When Al2 As6 Ga5 In1 P2 (#42) is calculated with DFT (PBEsol), the cell volume per atom is 23 Å^3/atom.
When Co3 Fe2 Mn1 Ni2 (#65) is calculated with DFT-LDA (remark: not the ground state; doubtful), the cell volume per atom is 10 Å^3/atom.
We ran rVV10 on C16H10HgN4O2 (P-1) and found that its cell volume per atom is 10 Å^3/atom. As measured, it has a volume of 10.44 Å³/atom (85 K, diffraction).
We ran r2SCAN meta-GGA on CoPtPdSi3 (P4mm) (at 10 GPa) and found that its cell volume per atom is 12 Å^3/atom.
When Pb2 Se4 Sn1 Zn1 (#6) is calculated with HSE06 hybrid DFT, the cell volume per atom is 32 Å^3/atom.
We ran optB88-vdW on Bi1 La1 Sb1 Y1 (#160) and found that its cell volume per atom is 34 Å^3/atom.
When Fe1 Hf1 Li1 O6 Ti1 (#146) is calculated with r2SCAN+rVV10, the cell volume per atom is 11 Å^3/atom.
We ran r2SCAN meta-GGA on Al1 Nb2 Ta1 V2 (#12) and found that its cell volume per atom is 16 Å^3/atom.
When spinel Mg₂GeO₄ (7.5 GPa) is calculated with MACE-MPA-0+D3(BJ) (machine-learned potential), the cell volume per atom is 10 Å^3/atom. In experiments on Mg2GeO4 (Fd-3m) at ambient pressure, the volume is 10.01 Å³/atom (diffraction).
When Cr1 N4 Ti1 W2 (#156) ((0001) plane strained biaxially by -3.6%) is calculated with CHGNet 0.3.0 (machine-learned potential), the cell volume per atom is 9 Å^3/atom.
When Ir1 Si1 (#14) ((001) plane strained biaxially by -1.2%) is calculated with BEEF-vdW, the cell volume per atom is 14 Å^3/atom. In experiments on unstrained Ir1 Si1 (Pnma), the volume is 13.99 Å³/atom (diffraction).
We ran DFT (PBEsol) on S3 Y2 (#11) and found that its cell volume per atom is 24 Å^3/atom.
We ran DFT (PBEsol) on C1 Ni3 (#182) and found that its cell volume per atom is 9 Å^3/atom.
When Mn7 Pd9 (#139) (6 GPa) is calculated with r2SCAN meta-GGA (remark: not the ground state), the cell volume per atom is 14 Å^3/atom.
When Nb3 Si1 (#82) is calculated with r2SCAN meta-GGA, the cell volume per atom is 17 Å^3/atom. Measurements on Nb3 Si1 (Pm-3m) find a volume of 18.79 Å³/atom (diffraction).
When Sr2ZnPBi (Cmc21) (at 4 GPa) is calculated with r2SCAN meta-GGA, the cell volume per atom is 27 Å^3/atom.
We ran HSE06 hybrid DFT on Mo1 Zn5 (#189) and found that its cell volume per atom is 15 Å^3/atom.
When Hf1 S2 Se2 Sn1 (#12) is calculated with rVV10, the cell volume per atom is 25 Å^3/atom.
We ran PET-OMAD-S (machine-learned potential) on Ba2 S3 Sr1 (#164) and found that its cell volume per atom is 30 Å^3/atom.
When Cd2 Mg2 O5 Zn1 (#8) is calculated with DFT (PBEsol), the cell volume per atom is 13 Å^3/atom.
When Re3Ir (Pm-3m) (+2% biaxial strain in the (001) plane) is calculated with SCAN, the cell volume per atom is 14 Å^3/atom.
We ran SevenNet-l3i5+D3(BJ) (machine-learned potential) on F1 Se2 (#12) and found that its cell volume per atom is 19 Å^3/atom.
When CaMnSb2 (P4/nmm) (+1.5% biaxial strain in the (001) plane) is calculated with SevenNet-l3i5 (machine-learned potential), the cell volume per atom is 26 Å^3/atom.
When Mn1 Sc6 Se1 Te1 (#189) is calculated with MACE-MPA-0 (machine-learned potential), the cell volume per atom is 21 Å^3/atom.
We ran PET-OMat-S (machine-learned potential) on O6 Te1 W1 (#65) and found that its cell volume per atom is 15 Å^3/atom.
When Pd6CuAl2 (Fmmm) is calculated with DFT (PBEsol), the cell volume per atom is 14 Å^3/atom.
We ran DFT (PBEsol) on Cu2HgSnSe2S2 (Fmm2) (+0.8% biaxial strain in the (001) plane) and found that its cell volume per atom is 23 Å^3/atom.
We ran r2SCAN meta-GGA on Ag1 W1 (#221) and found that its cell volume per atom is 16 Å^3/atom.
When C6H6S6 (P21/c) is calculated with r2SCAN+D3(BJ), the cell volume per atom is 13 Å^3/atom. As measured, it has a volume of 13.81 Å³/atom (293 K, diffraction).
We ran B3LYP on In1 N1 (#216) (10 GPa) and found that its cell volume per atom is 15 Å^3/atom. In experiments on In1 N1 (P63mc) at ambient pressure, the volume is 15.39 Å³/atom (diffraction).
When PtNb2S6 (P-1) (Cm order) is calculated with r2SCAN+D3(BJ), the cell volume per atom is 19 Å^3/atom.
We ran r2SCAN+SOC on Ag2 Al1 Sc4 Zn1 (#166) and found that its cell volume per atom is 20 Å^3/atom.